Computed values

Task: estimate the PBE0@PBE result for a two-dimensional (2D) nanosheet of thallous iodide.
Answer: ionization energy 6.1 eV

Q: What does WC give for SnMgNa2 (P63/mmc) (-1% uniaxial strain along [0001])?
A: The strain energy is 0.353 meV atom⁻¹ and the uniaxial stress (tension positive) is -0.410 GPa.

Task: estimate the DFT (PBEsol) result for wurtzite AlSb (P63mc) (-1.5% biaxial strain in the (10-10) plane) (remark: doubtful).
Answer: static dielectric constant κ 13
Measurements on unstrained AlSb (F-43m) find a static permittivity of 11.21 (300 K, from infrared measurement).

Task: estimate the DFT (PBE) result for β-germanium(IV) nitride (-2.4% biaxial strain in the (0001) plane).
Answer: calculated band gap 2.5 eV

Q: What does SCAN give for lithium calcium orthosilicate (I-42m) (at 5 GPa)?
A: The hole conductivity effective mass (directional harmonic mean) is 1.918 m0.

Q: What does r2SCAN meta-GGA give for zinc telluride (+1.2% biaxial strain in the (001) plane)?
A: The average electron effective mass is 0.11 m0.
Experimentally, unstrained ZnTe (F-43m) has an electron mass of 0.124 m_e.

Q: What does PBE+D4 give for Ga3InTe2Se2 (P3m1) (-2.4% biaxial strain in the (0001) plane)?
A: The strain energy is 9.585 meV atom⁻¹ and the mean in-plane stress σ_∥ (positive = tensile) is -2.365 GPa.

Q: What does DFT (PBEsol) give for Sn2NiAg5 (Pmm2)?
A: The θ_D from the mean sound velocity is 228.1 K.

Task: estimate the SCAN result for orthorhombic platinum monosilicide.
Answer: electronic density of states near the Fermi level (within about 0.2 eV) 0.223 states/eV per atom

Q: What does r2SCAN meta-GGA give for MoW2N3 (R32) (R32 order with 42% unlike pairs)?
A: The electronic density of states near the Fermi level (within about 0.4 eV) is 0.516 states/eV per atom.

Q: What does WC give for a two-dimensional (2D) nanosheet of TiSnO3 (on the lattice of SnHfO3)?
A: The E_vac − E_CBM is 3.4 eV.

Task: estimate the MACE-MPA-0 (machine-learned potential) result for SnTiCa2O6 (P4/mmm).
Answer: atomic volume 13 Å³ per atom

Task: estimate the r2SCAN meta-GGA result for SnPb2S3 (Immm) (remark: without LO-TO splitting).
Answer: highest-frequency Γ mode without LO–TO splitting 206 cm-1

Q: What does DFT-LDA give for B20 nickel monosilicide (P213)?
A: The atomic volume is 11 Å³ per atom.
Experimentally, NiSi (Pnma) has a volume of 12.15 Å³/atom (diffraction).

Task: estimate the HSE06@PBE result for hexagonal diamond Si (P63/mmc) (+2.4% uniaxial strain along [1-100], other dimensions held).
Answer: calculated direct band gap 1.353 eV
When unstrained Si (Fd-3m) is measured, the smallest direct gap is 3.4 eV (300 K).

Q: What does DFT (PBE) give for ordered InP0.75As0.25 (P-4m2)?
A: The frequency of the lowest Γ-point optical mode (negative values denote imaginary frequencies) is 51.61 cm-1.

Q: What does BLYP give for CoFeMn (I4mm) (-2% uniaxial strain along [110]) (remark: doubtful)?
A: The atomic volume is 11 Å³ per atom.

Q: What does DFT (PBE) give for NaCl-type tin(II) selenide (+1% biaxial strain in the (001) plane)?
A: The atomic volume is 28 Å³ per atom.
When unstrained SnSe (Fm-3m) is measured, the volume is 27.27 Å³/atom (diffraction).

Task: estimate the EAM (force field) result for NiW5 (Cmmm) (at 7.5 GPa).
Answer: atomic volume 15 Å³ per atom

Task: estimate the DFT (PBE) result for AlGaAu2S4 (I-4) (at 1.5 GPa).
Answer: lattice parameter along the a axis 5.632 Å, unit-cell edge length c 10.64 Å, crystal density 6.091 g/cc, average nearest-neighbor distance ⟨d_NN⟩ 2.337 Å, shortest S–neighbor distance in the first coordination shell 2.274 Å and longest S–neighbour distance in the first coordination sphere 2.507 Å

Q: What does GFN1-xTB (tight binding) give for ordered Sb0.5As2.5Ga2 (I-4) (remark: without LO-TO splitting)?
A: The highest-frequency Γ mode without LO–TO splitting is 217 cm-1.

Task: estimate the DFT (PBEsol) result for In (P63/mmc) (remark: without LO-TO splitting).
Answer: highest-frequency Γ mode without LO–TO splitting 110 cm-1

Q: What does PET-OMat-S (machine-learned potential) give for rutile vanadium(IV) oxide (P42/mnm) (+2.4% biaxial strain in the (110) plane) (remark: doubtful: it relaxed to a cell whose proportions differ from the given one's by over 8%)?
A: The strain energy is 18.52 meV atom⁻¹ and the mean in-plane stress σ_∥ (positive = tensile) is 11.46 GPa.

Task: estimate the SCAN result for L12 Ir3Ta (+1.5% biaxial strain in the (001) plane).
Answer: electronic density of states near the Fermi level (within about 0.2 eV) 0.314 states/eV per atom, Fermi velocity averaged over the Fermi surface 6.677 10⁵ m/s, strain energy 13.35 meV atom⁻¹ and mean in-plane stress σ_∥ (positive = tensile) 9.767 GPa

Task: estimate the DFT (PBE) result for Zn2Mg5O7 (I4/mmm) (+1.2% uniaxial strain along [001]).
Answer: mean ε_trans -0.343 %

Q: What does PET-MAD-S 1.6 (machine-learned potential) give for Cu4ScY3 (Im-3m) (+1.5% biaxial strain in the (001) plane)?
A: The atomic volume is 20 Å³ per atom.

Task: estimate the r2SCAN meta-GGA result for Pt2CaP2 (I4/mmm).
Answer: formation enthalpy -0.8 eV/atom

Q: What does SevenNet-0 (machine-learned potential) give for AlInZnO4 (R3m) (remark: without LO-TO splitting)?
A: The highest-frequency Γ mode without LO–TO splitting is 642 cm-1.

Task: estimate the PET-MAD-S 1.6 (machine-learned potential) result for ZrTaSi2 (Pmm2) (at 2.5 GPa).
Answer: atomic volume 17 Å³ per atom

Task: estimate the MACE-MPA-0 (machine-learned potential) result for GeSi4C4Sn (P3m1) (remark: doubtful: it relaxed to a cell whose proportions differ from the given one's by over 8%).
Answer: atomic volume 13 Å³ per atom

Q: What does DFT (PBE) give for Ni9Pr2Mg (R3m)?
A: The atomic volume is 14 Å³ per atom.

Q: What does r2SCAN meta-GGA give for ordered In0.6Al0.4As (Cm) (+1.5% biaxial strain in the (001) plane)?
A: The strain energy is 3.907 meV atom⁻¹ and the mean in-plane stress σ_∥ (positive = tensile) is 1.604 GPa.